First-principles data

CuGd2KMo4O16 (C2/c, No. 15) was studied in r2SCAN, where its maximum local spin magnetic moment μ_spin within a sphere equals 6.87 μB and its energy by which the best altermagnetic configuration is favored over the best non-altermagnetic one equals -0.3 meV per magnetic atom.

In experiments on Mn2AlB2 (Cmmm), the ordered moment is 0.71 μB (for Mn, 1.6 K, neutron powder diffraction). Within r2SCAN, Mn2AlB2 (manganese aluminium boride) (P4/mbm, No. 127) is found to have a maximum local spin magnetic moment μ_spin within a sphere of 1.11 μB.

Within r2SCAN, YCo2Rh2B4 (P42mc) is found to have a maximum local spin magnetic moment μ_spin within a sphere of 0.96 μB and an energy by which the best altermagnetic configuration is favored over the best non-altermagnetic one of -25 meV per magnetic atom.

CoO6SrW (C2, No. 5) was studied in r2SCAN+U, where its maximum local spin magnetic moment μ_spin within a sphere equals 0.97 μB.